Computed values

We ran revPBE on CoPt (space group Pm-3m) and found that its total magnetic moment per atom is 1.17 μB per atom. In the lab, CoPt (CuAu type, P4/mmm) shows a saturation moment per atom of 1 μB (0 K, ordered state). When tetragonal SrRuO3 (space group I4/mcm) is calculated with LDA, the total magnetic moment per atom is 0.28 μB per atom. As measured, SrRuO3 (orthorhombic distorted perovskite (GdFeO3 type), Pnma) has a saturation moment per atom of 0.28 μB (high-field magnetization). We ran PBE+D3(BJ) on SbVS4 (space group P-6m2) (AFM, alternating (0001) planes) and found that its total magnetic moment per atom is 0.00 μB per atom. We ran PBE+D3(BJ) on Sr3Fe2O5Br2 (space group I4/mmm) (+2.25% [001] uniaxial strain) and found that its total magnetic moment per atom is 0.65 μB per atom.